Computed values

We ran GGA-PBEsol on a (110) slab of W2IrRh (about 8 Å thick) and found that its calculated E_g is 0.00 eV.
We ran HSE on a (110)-oriented tetragonal Ni4ZnAl3 surface [No. 123] (8.1 Å film) and found that its calculated E_g is 0.00 eV.
We ran optPBE-vdW on SrZnGa2 [Cmcm] and found that its calculated E_g is 0.00 eV.
We ran GW (G0W0@r²SCAN) on tetragonal BaCaPb [No. 129] and found that its calculated E_g is 0.67 eV.
We ran HSE on Sr2PdAuZn2 [Pmc21] and found that its calculated E_g is 0.00 eV.
When orthorhombic ordered GeSe0.5Te0.5 [No. 26] is calculated with GW (G0W0@r²SCAN), the calculated E_g is 0.86 eV.
When a (100)-oriented monoclinic LaBS3 surface [No. 11] (10.0 Å film) is calculated with HSE, the calculated E_g is 2.71 eV. In the lab, bulk LaBS3 (Pna21) shows a band gap of 2.9 eV (powder, diffuse reflectance).
We ran HSE06+D3(BJ) on WSSe [Pmma] and found that its calculated E_g is 1.43 eV. Experimentally, WSSe (P3m1) has an optical gap of 1.89 eV (film, 1 layer, 4 K, reflectance contrast and photoluminescence).
We ran sX-LDA on cubic BaSrPt [No. 216] and found that its calculated E_g is 0.00 eV.
When triclinic Ru3Pt3Ag4Cu4 [No. 2] is calculated with HSEsol, the calculated E_g is 0.00 eV.
We ran r²SCAN+SOC on cubic ScZrRuIr [No. 216] and found that its calculated E_g is 0.00 eV.
When a two-dimensional (2D) nanosheet of monoclinic FeTa2S6 [No. 12] (1 layer) is calculated with SCAN+rVV10, the calculated E_g is 0.00 eV.
We ran optB88-vdW on the (10-10) surface of BaRh2In [R-3m] (8.0 Å film) and found that its calculated E_g is 0.00 eV.
When Ag3Bi3ZrS8 [R-3m] is calculated with mBEEF, the calculated E_g is 1.13 eV.
When monoclinic ordered Rb0.2Na0.8I [No. 12] is calculated with r²SCAN+rVV10, the calculated E_g is 4.30 eV.
When a (001)-oriented monoclinic Ca4PdIn surface [No. 15] (5.6 Å film) is calculated with HSE, the calculated E_g is 0.00 eV.
We ran HSE12s on a two-dimensional (2D) nanosheet of tetragonal Cu2MoSe4 [No. 121] (1 layer) (remark: doubtful: the run may have ended in a false, metastable or unconverged electronic or spin state) and found that its calculated E_g is 1.60 eV.
We ran GGA-PBEsol on LaTeSe2O [P4/nmm] and found that its calculated E_g is 0.00 eV.
When a (110)-oriented cubic Sr2AgBi surface [No. 225] (5.6 Å film) is calculated with PBEsol+D3(BJ), the calculated E_g is 0.00 eV.
When the (110) surface of RhZnSn [F-43m] (6.4 Å film) is calculated with HISS, the calculated E_g is 0.00 eV.
When monoclinic In2AlGaS4 [No. 5] is calculated with AM05, the calculated E_g is 0.67 eV.
When Ba2AgCu [R3m] is calculated with AM05, the calculated E_g is 0.00 eV.
We ran HSEsol on a (110)-oriented cubic MgInBi surface [No. 216] (7.4 Å film) and found that its calculated E_g is 0.00 eV.
When a (10-10)-oriented hexagonal Sc2Ni3Zn surface [No. 194] (8.6 Å film) is calculated with HSE, the calculated E_g is 0.00 eV.
When a (110)-oriented tetragonal Hf5Zn surface [No. 123] (8.9 Å film) is calculated with HSE03, the calculated E_g is 0.00 eV.
When a (110)-oriented tetragonal ordered TlBr0.8I0.2 surface [No. 139] (13.3 Å film) is calculated with HSE, the calculated E_g is 3.11 eV.
When a (11-20)-oriented rhombohedral InBiSe2 surface [No. 160] (4.2 Å film) is calculated with HSEsol, the calculated E_g is 2.17 eV.
We ran HSE on AlIn3S4 [Pm] and found that its calculated E_g is 2.07 eV.
We ran HISS+SOC on a two-dimensional (2D) nanosheet of monoclinic ZrTeS4 [No. 10] (3 layers) and found that its calculated E_g is 1.71 eV.
When orthorhombic YSI [No. 59] is calculated with HSE06+D3, the calculated E_g is 3.67 eV.
We ran HSE on a (010)-oriented orthorhombic CsNa2H3 surface [No. 71] (9.5 Å film) and found that its calculated E_g is 3.91 eV.
We ran r²SCAN+SOC on tetragonal SrPd4Bi2 [No. 136] and found that its calculated E_g is 0.00 eV.